Q: What does RPBE give for rhombohedral AgCrSeTe (space group R3m, #160) (at 8 GPa)?
A: The total magnetic moment per atom is 0.75 μ_B/atom.

Task: estimate the PBE result for rhombohedral ordered AlAs0.5Sb0.5 (space group R3m, #160) (+0.8% biaxial strain in the (0001) plane).
Answer: lowest q = 0 optical phonon frequency ν_opt (minus sign if imaginary) 60.18 cm⁻¹

Q: What does PBEsol give for rutile vanadium dioxide (space group P4_2/mnm, #136) (remark: doubtful)?
A: The maximum local spin moment is 1.015 μ_B.

Q: What does HSE06 give for tetragonal ordered Hf0.5Ti0.5O2 (space group I-4m2, #119) (at 2.5 GPa)?
A: The calculated direct gap E_g,dir is 4.114 eV.

Q: What does LDA give for hexagonal CaCo2Zn9 (space group P6/mmm, #191)?
A: The average DOS within approximately ±0.4 eV of the Fermi level is 0.534 states/eV per atom.

Task: estimate the PBEsol result for tetragonal strontium aluminum tantalate (Sr2AlTaO6) (space group P4/mmm, #123).
Answer: calculated E_gap 1.03 eV

Q: What does BLYP give for orthorhombic ClHOZr (space group Pmm2, #25)?
A: The average DOS within approximately ±0.2 eV of the Fermi level is 0.683 states/eV per atom and the mean Fermi velocity ⟨v_F⟩ is 1.936 10⁵ m/s.

Task: estimate the PBE+D3(BJ) result for MoSeTe (space group P63mc) (+0.8% biaxial strain in the (0001) plane).
Answer: out-of-plane strain ε_⊥ for the (0001) orientation -0.342 %

Q: What does AM05 give for tetragonal Ba2O6RuZr (space group P4/mmm, #123) (remark: not the ground state)?
A: The calculated E_gap is 0.00 eV.

Task: estimate the SevenNet-0 (machine-learned potential) result for tetragonal BTO (space group P4mm, #99) (+1.5% biaxial strain in the (100) plane).
Answer: cell volume per atom 13.8 Å^3/atom
In the lab, unstrained BaTiO3 (P4mm) shows a volume of 12.86 Å³/atom (diffraction).

Q: What does r2SCAN+D3(BJ) give for tetragonal GaN5O14 (space group I-4, #82) (at 1.5 GPa)?
A: The volume strain ε_V is -7.875 %.

Q: What does WC give for monoclinic Fe7Ni (space group C2/m, #12) (+2% biaxial strain in the (001) plane)?
A: The total magnetic moment per atom is 1.97 μ_B/atom.